| Compound | Symmetry | System | Method | Remark | Result | experiment |
|---|---|---|---|---|---|---|
| Zn2SbTi3O8 | R-3m | +2% biaxial strain in the (10-10) plane | MACE-MPA-0 (machine-learned potential) | - | total energy per atom referenced to zero strain 5.152 meV per atom; mean biaxial stress (tension positive) 3.342 GPa | - |
| La3Cu | Pnma | -0.75% (001) biaxial strain | DFT-r2SCAN | - | longest Cu bond length in the first coordination shell 3.040 Å; lattice strain Δd/d0 of the (001) planes 0.805 % | - |
| Mg3Cd3S4Se2 | P3m1 | -3% (0001) biaxial strain | GAM | - | conduction-band effective mass 0.21 m_e | - |
| MgAg2SiTe4 | I-42m | -0.5% uniaxial strain along [110] | DFT (LDA) | - | orientationally averaged effective hole mass (harmonic average) 0.215 m_e | - |
| HfZrPt2Pd4 | P4/mmm | +1.6% (110) biaxial strain | SCAN | doubtful: the average over energy may be far from the value at the Fermi level itself, and can even change the other way | N(E) within ~0.2 eV of EF 0.208 states/eV per atom | - |
| BePbN2 | I-42d | in the BeGeN2 lattice | MS0 | - | computed VBM–CBM gap 0.92 eV | - |
| Hf2PdS6 | P-1 | - | SCAN0 | - | computed minimum direct band gap 2.559 eV | - |
| SbAl3N2P2 | P3m1 | - | DFT-r2SCAN | - | density 3.896 g cm⁻³; mean nearest-neighbour distance 2.064 Å; unit-cell parameter a 3.233 Å; cell length c 13.78 Å; average nearest-neighbor distance at the 4-coordinate Sb site 2.895 Å | - |
| CrGaSe3 | P21/m | non-spin-polarized | r2SCAN+rVV10 | - | density 5.775 g cm⁻³; mean nearest-neighbour distance 2.340 Å | - |
| Pr2Fe2O3Se2 | I4/mmm | -3% (001) biaxial strain | DFT-HSE06 | doubtful | computed VBM–CBM gap 0.67 eV | - |
| TiSn2 | Fddd | in the MoSn2 lattice | DFT-PBEsol | - | bulk modulus 108 GPa | - |
| SrCa3Ru2Ga2 | Cm | +3.38% shear strain between [010] and [100] | DFT-PBEsol | - | N(E) within ~0.4 eV of EF 0.678 states/eV per atom; total energy per atom referenced to zero strain 1.921 meV per atom; tangential stress 0.600 GPa | - |
| MnRhCoSi | F-43m | -3% (001) biaxial strain | PBEsol+DMFT | - | maximum long-time d-shell magnetic moment in the paramagnetic phase 3.512 μB; maximum instantaneous local moment of a d shell 3.675 μB | - |
| TiVGe2Si2 | F222 | - | DFT-r2SCAN | - | V/N 14.1 Å^3/atom | - |
| Ti3Nb3CN5 | P3m1 | - | MACE-MPA-0 (machine-learned potential) | without LO-TO splitting | top zone-centre optical mode 626 cm⁻¹ | - |
| Mg2GdAu | I4/mmm | - | DFT-PBEsol | - | density 8.235 g cm⁻³; mean nearest-neighbour distance 2.977 Å; unit-cell parameter a 4.857 Å; cell length c 6.886 Å; average nearest-neighbor distance at the 8-coordinate Au site 2.977 Å | - |
| C14H30Cl2N4O8 | P1 | at 3 GPa | rVV10 | - | V/N 7.4 Å^3/atom | C14H30Cl2N4O8 (P1) at ambient pressure: volume = 8.63 Å³/atom (293 K, diffraction) |
| RbKCdO2 | I4mm | -3% (001) biaxial strain | PBEsol+D3(BJ) | - | conduction-band effective mass 0.67 m_e | - |
| In2CS | I-42d | - | DFT (LDA) | - | conduction-band effective mass 0.08 m_e | - |
| Fe3Mn | P2/m | - | DFT-PBEsol | - | N(E) within ~0.2 eV of EF 1.050 states/eV per atom; avg. Fermi velocity vF 2.656 10⁵ m/s; spin polarization near EF 42.89 %; maximum atom-resolved spin moment 2.144 μB | - |
| LaSn2TaO6 | R-3 | - | PBE0@PBE | - | computed minimum direct band gap 4.634 eV | - |
| Cd4HgZnTe6 | P3m1 | - | SG4 | - | lowest zone-center optical phonon frequency (negative if imaginary) 16.04 cm⁻¹ | - |
| RbCdInI4Br2 | C2 | - | DD-RSH-CAM | - | computed minimum direct band gap 4.138 eV | - |
| Pb7S3SeTe3 | R3m | - | DFT-PBEsol | - | computed VBM–CBM gap 0.26 eV | - |
| Ti4WC2N3 | R3m | - | r2SCAN-L | - | N(E) within ~0.2 eV of EF 0.409 states/eV per atom | - |
| Ti2TaW6 | C2/m | - | HSE12 | - | computed VBM–CBM gap 0.00 eV | - |
| TiMoTaC3 | P3m1 | under an applied pressure of 4 GPa | DFT-PBEsol | - | V/N 10.2 Å^3/atom | - |
| 15R-zinc sulfide | - | - | AK13 | - | computed minimum direct band gap 3.773 eV | ZnS (cubic, F-43m): band gap = 3.68 eV (298 K) |
| LiScPb2O6 | P-31m | - | DFT-PBEsol | - | V/N 12.6 Å^3/atom | - |
| HfSn2PtTe8 | P2/m | - | rev-vdW-DF2 | doubtful: it relaxed to a cell whose proportions differ from the given one's by over 8% | N(E) within ~0.4 eV of EF 0.528 states/eV per atom | - |
| Sc5GeSeS4 | C2/m | - | DFT-HSE06 | - | computed VBM–CBM gap 0.00 eV | - |
| Co2NiSn | P4/mmm | - | DFT (LDA) | - | formation energy per atom -0.01 eV atom⁻¹ | - |